Experiment gives PbWO4 (I41/a) an optical gap of 4.2 eV (room-temperature reflectance maximum).
Q: What does HSE06 hybrid DFT give for scheelite-type PbWO4?
A: The calculated band-gap energy is 4.31 eV.

Task: estimate the HSE06 hybrid DFT result for Gd4Te7 in No. 3.
Answer: calculated band-gap energy 0.42 eV

Task: estimate the DD-RSH-CAM with spin-orbit coupling result for CaGa2Te4 in I422.
Answer: calculated band-gap energy 0.78 eV

Q: What does DFT (PBEsol) give for ScZr3N in Pm-3m?
A: The calculated band-gap energy is 0.00 eV.

Q: What does TASK give for Li3Ba2TaN4 in No. 15?
A: The calculated band-gap energy is 3.66 eV.

Task: estimate the r2SCAN meta-GGA result for Ga2Si3O8 in No. 2 (without spin polarization).
Answer: calculated band-gap energy 4.32 eV

Task: estimate the HSE06 hybrid DFT result for half-Heusler HfPtSn.
Answer: calculated band-gap energy 1.24 eV

Q: What does r2SCAN+rVV10 give for K6ZnBi5 in Pmmn?
A: The calculated band-gap energy is 0.00 eV.

Task: estimate the DD-r2SCANH with spin-orbit coupling result for AgMg2InTe4 in No. 121.
Answer: calculated band-gap energy 2.20 eV

Experimentally, Ag2ZnSiS4 (Pc) has an optical gap of 3.28 eV.
Task: estimate the DD-RSH-CAM with spin-orbit coupling result for Ag2ZnSiS4 in Pc.
Answer: calculated band-gap energy 3.56 eV

Task: estimate the r2SCAN meta-GGA result for K2Mg3SiP4 in No. 72.
Answer: calculated band-gap energy 1.90 eV

Task: estimate the HSE06 hybrid DFT result for In6WO12 in R-3.
Answer: calculated band-gap energy 3.70 eV

Experimentally, CaTa2O6 (phase not stated) has a band gap of 4.0 eV.
Task: estimate the an optimally tuned hybrid with spin-orbit coupling result for orthorhombic CaTa2O6.
Answer: calculated band-gap energy 5.70 eV

Experiment gives Bi12TiO20 (I23) a band gap of 3.1 eV (sillenite, single crystal).
Task: estimate the r2SCAN meta-GGA result for Bi12TiO20 in No. 197.
Answer: calculated band-gap energy 2.86 eV

When KCuHfS3 (Cmcm) is measured, the optical gap is 1.7 eV (roughly, at an unstated temperature, by diffuse reflectance, on a powder).
Q: What does HSE06 hybrid DFT give for KCuHfS3 in No. 63?
A: The calculated band-gap energy is 1.64 eV.

Task: estimate the HSE06 hybrid DFT result for La2HgS4 in No. 12.
Answer: calculated band-gap energy 3.12 eV